Al2SeS2 (I4_1md) by diffusion Monte Carlo on cohesion (with LDA's fixed nodes) → cohesive energy by diffusion Monte Carlo 4.30 eV per atom
Ca4N2S (Cmcm) by diffusion Monte Carlo on cohesion (with LDA's fixed nodes) → cohesive energy by diffusion Monte Carlo 4.18 eV per atom
Ba2P7I (P2_1/m) by diffusion Monte Carlo on cohesion (with LDA's fixed nodes) → cohesive energy by diffusion Monte Carlo 3.69 eV per atom
Sr3Sb2O6 (P-1) by diffusion Monte Carlo on cohesion (with LDA's fixed nodes) → cohesive energy by diffusion Monte Carlo 4.89 eV per atom
ordered ZrSe1.5S1.5 (Pm) by diffusion Monte Carlo on cohesion (with LDA's fixed nodes) → cohesive energy by diffusion Monte Carlo 4.888 eV per atom
K6Si2OS6 (P2_1/c) by diffusion Monte Carlo on cohesion (with LDA's fixed nodes) → cohesive energy by diffusion Monte Carlo 3.90 eV per atom
KZrS2F (Pnma) by diffusion Monte Carlo on cohesion (with LDA's fixed nodes) → cohesive energy by diffusion Monte Carlo 4.89 eV per atom
RbAlSiO4 (Pna2_1) by diffusion Monte Carlo on cohesion (with LDA's fixed nodes) → cohesive energy by diffusion Monte Carlo 5.985 eV per atom
Cs2K5O2Br3 (I4/mmm) by diffusion Monte Carlo on cohesion (with LDA's fixed nodes) → cohesive energy by diffusion Monte Carlo 2.95 eV per atom
alpha-aluminium oxide by diffusion Monte Carlo on cohesion (with LDA's fixed nodes) → cohesive energy by diffusion Monte Carlo 6.44 eV per atom [observed: cohesive energy = 6.38 eV per atom (rhombohedral, atomization enthalpy at 298 K, thermochemical cycle)]
aluminum tetraoxycarbide (Al4CO4) (Cmc2_1) by diffusion Monte Carlo on cohesion (with LDA's fixed nodes) → cohesive energy by diffusion Monte Carlo 6.19 eV per atom
double perovskite Ba2ScSbO6 by diffusion Monte Carlo on cohesion (with LDA's fixed nodes) → cohesive energy by diffusion Monte Carlo 5.65 eV per atom
K3BrCl2 (P-3m1) by diffusion Monte Carlo on cohesion (with LDA's fixed nodes) → cohesive energy by diffusion Monte Carlo 3.29 eV per atom
SrMgP2O7 (P21/c) by diffusion Monte Carlo on cohesion (with LDA's fixed nodes) → cohesive energy by diffusion Monte Carlo 5.63 eV per atom
Sr3OTe2 (C2/c) by diffusion Monte Carlo on cohesion (with LDA's fixed nodes) → cohesive energy by diffusion Monte Carlo 4.42 eV per atom
(NH4)2S5 (P2_1/c) by diffusion Monte Carlo on cohesion (with LDA's fixed nodes) → cohesive energy by diffusion Monte Carlo 3.14 eV per atom
Ca3BN3 (P4/mmm) by diffusion Monte Carlo on cohesion (with LDA's fixed nodes) → cohesive energy by diffusion Monte Carlo 4.89 eV per atom
Cs2P3 (Fmmm) by diffusion Monte Carlo on cohesion (with LDA's fixed nodes) → cohesive energy by diffusion Monte Carlo 2.89 eV per atom
CaZn2N2 (P-3m1) by diffusion Monte Carlo on cohesion (with LDA's fixed nodes) → cohesive energy by diffusion Monte Carlo 3.33 eV per atom
BaMg2N2 (P-3m1) by diffusion Monte Carlo on cohesion (with LDA's fixed nodes) → cohesive energy by diffusion Monte Carlo 3.65 eV per atom
ilmenite-type lithium metaarsenate by diffusion Monte Carlo on cohesion (with LDA's fixed nodes) → cohesive energy by diffusion Monte Carlo 4.37 eV per atom
YSb3Se6 (P2_1/m) by diffusion Monte Carlo on cohesion (with LDA's fixed nodes) → cohesive energy by diffusion Monte Carlo 3.509 eV per atom
Al2Si2O7 (C2/c) by diffusion Monte Carlo on cohesion (with LDA's fixed nodes) → cohesive energy by diffusion Monte Carlo 6.49 eV per atom
sodium aluminum carbonate hydroxide (NaAl(CO3)(OH)2) (Imma) by diffusion Monte Carlo on cohesion (with LDA's fixed nodes) → cohesive energy by diffusion Monte Carlo 5.07 eV per atom
α-Zr2N2S by diffusion Monte Carlo on cohesion (with LDA's fixed nodes) → cohesive energy by diffusion Monte Carlo 6.88 eV per atom
SrAs2O6 (P-31m) by diffusion Monte Carlo on cohesion (with LDA's fixed nodes) → cohesive energy by diffusion Monte Carlo 4.69 eV per atom
Sr4N2IBr (R-3m) by diffusion Monte Carlo on cohesion (with LDA's fixed nodes) → cohesive energy by diffusion Monte Carlo 3.81 eV per atom
Ba2Te3 (P-1) by diffusion Monte Carlo on cohesion (with LDA's fixed nodes) → cohesive energy by diffusion Monte Carlo 3.83 eV per atom
tetragonal SiS2 (I-42d) by diffusion Monte Carlo on cohesion (with LDA's fixed nodes) → cohesive energy by diffusion Monte Carlo 4.24 eV per atom [observed: SiS2 (Ibam): cohesive energy = 4.21 eV per atom (heats of formation)]
SrBe3O4 (P-62c) by diffusion Monte Carlo on cohesion (with LDA's fixed nodes) → cohesive energy by diffusion Monte Carlo 5.93 eV per atom
wurtzite aluminum nitride by diffusion Monte Carlo on cohesion (with LDA's fixed nodes) → cohesive energy by diffusion Monte Carlo 5.81 eV per atom [observed: cohesive energy = 5.85 eV per atom (with the zero-point energy taken out)]
CaMg2N2 (P-3m1) by diffusion Monte Carlo on cohesion (with LDA's fixed nodes) → cohesive energy by diffusion Monte Carlo 3.86 eV per atom